Calculated properties

| crystal | symmetry | case | theory | remark | result | measured |
|---|---|---|---|---|---|---|
| Rb2MnF6 | Fm-3m | -1.6% biaxial strain in the (111) plane | optB88-vdW+U | - | maximum atom-resolved spin moment 2.902 μB | - |
| ScCu3Se3 (scandium copper selenide) | R-3, no. 148 | - | vdW-DF-cx | - | atomic volume 18.4 Å3/atom | - |
| RuPt2NiSi2 (ruthenium platinum nickel silicide) | R-3m, no. 166 | at the lattice parameters of CoPt2NiSi2 | PBE | - | density of states N(E) averaged over approximately EF ± 0.2 eV 0.901 states/eV per atom | - |
| InCuO (indium copper oxide) | P4322, no. 95 | 6 GPa | r²SCAN | - | D_calc 6.497 g/cm3; mean nearest-neighbour (NN) spacing 1.967 angstrom; minimum first-shell distance around Cu 1.820 angstrom; longest Cu–neighbour distance in the first coordination sphere 1.820 angstrom; volume strain εV -8.563 % | - |
| TaW2MoS8 (tantalum tungsten molybdenum sulfide) | Pmm2, no. 25 | +2.4% [100] uniaxial strain | PBEsol | - | density of states N(E) averaged over approximately EF ± 0.4 eV 0.215 states/eV per atom | - |
| Fe-Co-Ni compound Fe4Co3Ni | Cmmm, no. 65 | - | EAM (force field) | - | atomic volume 11.4 Å3/atom | - |
| HfSn2SSe5 | - | sheet, +1.5% biaxial strain in its plane | LDA | - | CBM depth below vacuum 5.84 eV | - |
| GeSi2N4 | Pm, no. 6 | +3% [100] uniaxial strain | PBEsol | - | direction-averaged hole mass mh (harmonic mean) 1.188 mₑ; longitudinal stress in uniaxial tension (+) or compression (−) 8.110 GPa | - |
| B2 TiAu | Pm-3m | - | r²SCAN | - | density of states N(E) averaged over approximately EF ± 0.2 eV 0.771 states/eV per atom; Fermi-surface average of vF 3.682 10⁵ m/s; spin polarization near the Fermi level 19.28 %; maximum atom-resolved spin moment 0.822 μB | TiAu (orthorhombic Pmma): ordered moment 0.15 μB (for Ti, neutron diffraction) |
| ScAlN2 | P4/mmm | on the lattice of ScGaN2 | PBE | without LO-TO splitting | ω_max(Γ) 562 cm⁻¹ | - |
| BaSrHfZrO6 | F-43m | - | PBE | - | atomic volume 14.7 Å3/atom | - |
| Bi2O2Se | I4/mmm | -1.6% uniaxial strain along [001] | PBEsol+D3(BJ) | - | lowest ω_opt(Γ) (< 0 if imaginary) 77.12 cm⁻¹ | - |
| Hf4ZrN5 (hafnium zirconium nitride) | R-3m, no. 166 | (0001)-plane biaxial strain: -1% | PET-MAD-S 1.6 (machine-learned potential) | - | atomic volume 11.6 Å3/atom | - |
| Be3HgO4 | I-42m | - | PET-OMat-S (machine-learned potential) | - | atomic volume 9.3 Å3/atom | - |
| Ba2SrTi3O9 (barium strontium titanium oxide) | P-3m1, no. 164 | -3% [11-20] uniaxial strain | rigid-ion Morse (force field) | - | strain energy per atom 9.091 meV/atom; longitudinal stress in uniaxial tension (+) or compression (−) -7.900 GPa | - |
| CoCd5O6 | P3m1 | - | PBEsol | - | atomic volume 15.4 Å3/atom | - |
| Rh2O3(III)-type In2O3 | - | - | r²SCAN | - | electron effective mass m* 0.18 mₑ | In2O3 (Ia-3): electron mass 0.3 m_e (density-of-states) |
| chalcopyrite ZnSiP2 | - | - | RPBE | - | direction-averaged hole mass mh (harmonic mean) 0.275 mₑ | hole mass 0.4 m_e |
| trigonal Se | P3221 | +2% biaxial strain in the (0001) plane | PBE+D3(BJ) | doubtful | mean clamped-ion dielectric constant 18.18; directionally averaged long-wavelength refractive index 4.264 | unstrained Se (hexagonal, P3121): refractive index 2.9 (at 4000 nm, in the basal plane); unstrained Se (trigonal, P3121): electronic permittivity 12 (along c, far-infrared reflectivity) |
| Pt2Ni2GeSi3 | Pm, no. 6 | - | PBEsol | - | enthalpy of formation -0.62 eV/atom | - |
| diamond-cubic Si | Fd-3m | at 10 GPa | PBEsol | - | atomic volume 18.4 Å3/atom | Si (Fd-3m) at ambient pressure: volume 20.02 Å³/atom (300 K, diffraction) |
| Ag-Hg compound Ag3Hg | Pm-3m, no. 221 | at the lattice parameters of Ti3Hg | revPBE | - | theoretical band gap 0.00 eV | - |
| In2Os2O7 (indium osmium oxide) | Fd-3m, no. 227 | - | SCAN | doubtful: it includes the strain energy of another functional's geometry | enthalpy of formation -1.33 eV/atom | - |
| LaYAl2O6 (lanthanum yttrium aluminum oxide) | R32, no. 155 | (0001)-plane biaxial strain: -1.5% | HSE06@PBE | - | theoretical band gap 6.53 eV | - |
| Ni2Ge (nickel germanide) | P63/mmc, no. 194 | - | MACE-MPA-0 (machine-learned potential) | - | atomic volume 11.9 Å3/atom | - |
| GeSiN2O | P1 | P1 order with 64% unlike pairs | MACE-MPA-0 (machine-learned potential) | - | enthalpy of formation -1.18 eV/atom | - |
| CaSnO3 (calcium tin oxide) | Pm-3m, no. 221 | at the lattice parameters of SrSnO3 | r²SCAN | - | mean nearest-neighbour (NN) spacing 2.202 angstrom; average distance from the Ca site to its 12 nearest neighbors 2.876 angstrom | - |
| Ru2PtNiGe4 (ruthenium platinum nickel germanide) | Pm, no. 6 | +1% [100] uniaxial strain | PBEsol | - | lattice parameter along the a axis 5.790 angstrom; lattice parameter b 3.187 angstrom; cell length c 12.70 angstrom; D_calc 10.58 g/cm3; mean nearest-neighbour (NN) spacing 2.433 angstrom; minimum first-shell distance around Pt 2.471 angstrom | - |
| Na2HgO2 (sodium mercury oxide) | I4/mmm, no. 139 | (001) plane strained biaxially by +2.4%, remaining dimensions unchanged | WC | doubtful | direction-averaged hole mass mh (harmonic mean) 2.070 mₑ | - |
| beta′-CdAg | - | - | RPBE | - | bulk modulus B0 60 GPa | - |
| rock-salt HgS | - | - | r²SCAN | - | density of states N(E) averaged over approximately EF ± 0.2 eV 0.438 states/eV per atom; Fermi-surface average of vF 5.129 10⁵ m/s | - |
| NbV2Si6 (niobium vanadium silicide) | C2/m, no. 12 | - | PBE | - | average distance from the V site to its 10 nearest neighbors 2.601 angstrom | - |